MACE-MPA-0 (machine-learned potential) predicts that La2Ni4CoSi3 (P-4m2) (+3.6% shear strain between [100] and [001]) has an energy relative to the unstrained cell of 2.702 meV/atom and a shear stress of 1.490 GPa. r²SCAN predicts that L12 AlCu3 (Pm-3m) has a density of states within about 0.4 eV of the Fermi level of 0.286 states/eV per atom. HSE gives Ni4LaCaAs4 (P4/mmm) a bulk modulus of 109 GPa. DD-r2SCANH gives C6F4Br2 (P21/c) a calculated band gap of 6.24 eV. DFT-LDA predicts that GeO2 (I41/amd) has a volume of 10.5 Å³ per atom. Measurements on GeO2 (P42/mnm) find a volume of 9.21 Å³/atom (diffraction). GGA-PBEsol predicts that ZnPtY2O6 (R-3) has a calculated band gap of 1.97 eV. GW (G0W0@PBE) gives SnHfSe4 (P-3m1) (+2% (0001) biaxial strain) a calculated smallest direct gap of 1.655 eV. GGA-PBEsol gives Ni2Co2Ir (C2/m) a net magnetic moment of 0.92 μB per atom. HSE06+D3 gives C7H6ClNO2 (P-1) (at 6 GPa) a longest distance from H to its first shell of neighbours of 1.084 Å and a change in volume of -21.04 %. r²SCAN gives In4Al3As4P3 (R3m) a formation energy of -0.47 eV per atom. HSE predicts that Sc4CGa2 (I4/mmm) has a formation energy of -0.62 eV per atom. WC predicts that TaLaN2O (Fmmm) (Fmmm symmetry prior to relaxation) has a calculated band gap of 0.60 eV. Experimentally, TaLaN2O (monoclinic perovskite, C2/m) has a band gap of 1.95 eV (powder, UV-vis diffuse reflectance). r2SCAN+rVV10 predicts that V2Ta2NiCo6 (P3m1) (-3% (0001) biaxial strain) has a volume of 11.7 Å³ per atom. MACE-MPA-0+D3(BJ) (machine-learned potential) predicts that RuO4 (C2/c) (-1.5% uniaxial strain parallel to [100]) has an energy relative to the unstrained cell of 0.445 meV/atom and a uniaxial stress, positive in tension of -0.634 GPa. r2SCAN+rVV10 predicts that MnBPb (P21/m) (remark: doubtful: it includes the strain energy of another functional's geometry) has a formation energy of 0.19 eV per atom. PBEsol+D3(BJ) predicts that Au2SiSe3 (Cmc21) has a calculated smallest direct gap of 1.409 eV. r²SCAN gives iodide of Millon's base (Hg2NI) a calculated smallest direct gap of 1.070 eV. OFR2 gives PtCdBa (P4/nmm) (+2.4% (001) biaxial strain, out-of-plane dimension fixed) a density of states within about 0.2 eV of the Fermi level of 0.288 states/eV per atom. r²SCAN gives Sn3In2Cu3 (R-3m) a density of 7.766 g/cm³, a mean distance to the nearest neighbour of 2.857 Å, a lattice constant a of 6.790 Å, a lattice constant c of 12.47 Å and a mean distance from the Cu site to its 12 nearest neighbours of 3.126 Å. MVS predicts that CrPd5Te (P4/mmm) (at 16 GPa) has a density of states within about 0.4 eV of the Fermi level of 0.636 states/eV per atom and a largest spin moment on one atom of 3.672 μB. MACE-MPA-0 (machine-learned potential) predicts that InN (R3m) has a volume of 16.2 Å³ per atom. Experiment gives InN (P63mc) a volume of 15.39 Å³/atom (diffraction). HSE predicts that TaAuBr6 (R-3) (at 2 GPa) has a calculated smallest direct gap of 1.657 eV. PET-OMAD-S (machine-learned potential) predicts that Ru5Mo2 (R-3m) has a bulk modulus of 295 GPa. r²SCAN predicts that AlIrLu (P-62m) (-3.6% (0001) biaxial strain, out-of-plane dimension fixed) has a lowest optical phonon at the zone centre (negative if imaginary) of 84.73 cm⁻¹. DFT-LDA gives Mn2NiZnC (P4/mmm) (spins parallel) a largest spin moment on one atom of 1.934 μB. r²SCAN gives InAlGa4N6 (Cmmm) (+1.6% uniaxial strain parallel to [001]) an energy relative to the unstrained cell of 1.790 meV/atom and a uniaxial stress, positive in tension of 3.575 GPa. DFT-LDA predicts that Cs4CrSiBr12 (R-3m) has a calculated band gap of 0.00 eV. PET-OMAD-S (machine-learned potential) gives Al4In2P3Sb3 (P3m1) a formation energy of -0.21 eV per atom. r²SCAN predicts that CoNi7B4 (Amm2) (+1% uniaxial strain along [001]) has a calculated band gap of 0.00 eV. r²SCAN predicts that CdHfF6 (P4/mmm) (P4/mmm order with 33% unlike pairs) has a median energy of the optical transitions of 12.20 eV and an energy relative to the Fm-3m order of 261.5 meV/atom. GGA-PBEsol gives Hf2Ag2ZnF14 (C2/m) (remark: doubtful: the gap is so narrow that the bands may be inverted) a hole mass (harmonic mean over directions) of 1.863 m_e. DD-r2SCANH predicts that CdI3 (C2) (+2.4% biaxial strain in the (100) plane) has an onset of strong absorption (10 per μm) of 3.854 eV, a reflectance at 589 nm of 12.54 %, a refractive index at 589 nm of 2.096, an extinction coefficient at 589 nm of 0.000, a refractive index at 193 nm of 1.802 and an extinction coefficient at 193 nm of 0.854.